Computed values

According to PBE, CdMn$_{3}$Te$_{4}$ in P$\bar{3}$m1 (uniaxially strained by +1% along [11$\bar{2}$0]) (remark: not the ground state) has a volume of 24.8 Å³ per atom. At the PBEsol level, monoclinic AlNbO$_{4}$ (uniaxially strained by -1% along [001]) shows a volume of 11.7 Å³ per atom. At the PET-OMat-S (machine-learned potential) level, V$_{3}$C$_{2}$F in P$\bar{4}$m2 (under biaxial strain of +1.2% in the (001) plane) shows a volume of 11.2 Å³ per atom. At the PBE+D3(BJ) level, anti-litharge CuI (uniaxially strained by -1% along [110]) shows a volume of 25.4 Å³ per atom. As measured, unstrained CuI (F-43m) has a volume of 27.74 Å³/atom (diffraction). According to LDA, ordered PbS$_{0.5}$Se$_{0.5}$ in C2/m has a volume of 26.3 Å³ per atom. According to PBEsol, La2Zr2O7 in Fd-3m has a volume of 14.1 Å³ per atom. Experiment gives La2Zr2O7 (Fd-3m) a volume of 14.35 Å³/atom (diffraction). At the CHGNet 0.3.0+D3(BJ) (machine-learned potential) level, AlB$_{3}$N$_{4}$ in Pmm2 (3 GPa) shows a volume of 9.2 Å³ per atom. According to PBE+D3(BJ), ordered MoSe$_{1.5}$Te$_{0.5}$ in P3m1 (uniaxially strained by +1% along [11$\bar{2}$0]) has a volume of 20.9 Å³ per atom.